Q: What does r2SCAN+rVV10 give for VLa₃Sb₅ [P6₃/mcm, hexagonal]?
A: The mean atomic volume is 27.5 A^3/atom.

Experimentally, Li2Sb (P-62c) has a volume of 19.83 Å³/atom (diffraction).
Task: estimate the r2SCAN+rVV10 result for Li₂Sb [Cmcm, orthorhombic].
Answer: mean atomic volume 20.3 A^3/atom

Q: What does PBEsol give for InTa₅Zr₂ [P4/mmm, tetragonal]?
A: The mean atomic volume is 19.2 A^3/atom.

Q: What does r2SCAN+rVV10 give for CrBaH₃ [Pm3̄m, cubic]?
A: The mean atomic volume is 13.4 A^3/atom.

Task: estimate the r2SCAN result for Cd₄B₆O₁₃ [I4̄3m, cubic].
Answer: mean atomic volume 10.3 A^3/atom

Q: What does r2SCAN give for Nb₂TiGe [P4₂/mmc, tetragonal]?
A: The mean atomic volume is 16.7 A^3/atom.

Q: What does r2SCAN give for Th2RhSi3 [Imm2]?
A: The mean atomic volume is 20.6 A^3/atom.

Task: estimate the r2SCAN result for Rb₃AsSe₄ [R3c, rhombohedral].
Answer: mean atomic volume 35.4 A^3/atom